Simulation summary

formula, symmetry, case, expt., theory, remark, result
monoclinic SnTi2TaSe8, "P2/m, #10", at 2 GPa, -, r2SCAN+D3(BJ), -, longest distance from Ta to its first shell of neighbours 2.586 Å; change in volume -5.018 %
CuBSi, P63/mmc, -, -, PBEsol, -, density of states within about 0.2 eV of the Fermi level 0.163 states/eV per atom
tetragonal WSi2, I4/mmm, -2% uniaxial strain along [001], -, PBEsol, -, mean transverse strain 0.362 %
BaBi2Pb, P4/mmm, -, -, PBEsol, doubtful, mean Fermi velocity 6.006 10⁵ m/s
CdI2-type manganous iodide, -, at 4 GPa, -, LDA, not the ground state; without LO-TO splitting, highest zone-center phonon frequency 209 cm⁻¹
orthorhombic Zr2SrBaO6, "Amm2, #38", (001)-plane biaxial strain: +1%, -, rigid-ion Morse (force field), doubtful, "energy relative to the unstrained cell 2.993 meV/atom; mean in-plane stress, positive in tension 3.236 GPa"
monoclinic Ni3RuSi8, "C2/m, #12", at 4.5 GPa, -, revTPSS, -, density of states within about 0.4 eV of the Fermi level 0.202 states/eV per atom
tetragonal NbHfN2, "P4/mmm, #123", -, -, PBEsol, -, volume 11 Å³ per atom
trigonal AlGa2N3, "P3m1, #156", "P3m1 site ordering, fraction of unlike pairs = 33%", "AlGa2N3 (alloy, P63mc): band gap 4.09 eV (film, photoluminescence peak)", TPSS, -, theoretical band gap 2.4 eV
rhombohedral Cd4RbP3, "R-3m, #166", -, -, PET-OMat-S (machine-learned potential), -, volume 26 Å³ per atom
mitrofanovite Pt3Te4, R-3m, -, volume 23.21 Å³/atom (diffraction), LDA, -, volume 23 Å³ per atom
CaTi2Ga2, P4/nmm, on the lattice of CaTi2Pb2, -, PBE, doubtful, density of states within about 0.2 eV of the Fermi level 1.179 states/eV per atom; spin polarisation near the Fermi level 11.06 %